Sr2ZnTeO6 (space group I4/m) by r2SCAN+rVV10, averaged at 300 K => average effective mass of holes 2.16 m₀
BeO (space group Fm-3m) by HSE06 hybrid DFT => calculated E_gap 10.4 eV; vs expt.: BeO (wurtzite, P63mc): band gap = 10.6 eV
paraelectric SbSI by r2SCAN+rVV10 => calculated minimum direct energy gap 1.96 eV; vs expt.: smallest direct gap = 1.88 eV (paraelectric, along c, 298 K, E parallel to c, absorption edge)
HfTc2Sb (space group Fm-3m) by DFT (PBEsol) => logarithmic average phonon frequency ω_log 17.8 meV, λ × mean-squared phonon energy 68 meV²
rubidium copper zirconium selenide (Rb2Cu2ZrSe4) (space group C222) by r2SCAN+rVV10 => calculated minimum direct energy gap 2.24 eV
ReGa3 (space group Cmmm) by r2SCAN meta-GGA => heat of formation 0.0 eV/atom
TlBi3O4Cl2 (space group Amm2) by r2SCAN meta-GGA => net spin moment 0.0 μB per atom
zinc tungsten nitride (ZnWN2) (space group P-6m2) by B3LYP => average volume per atom 12 Å^3/atom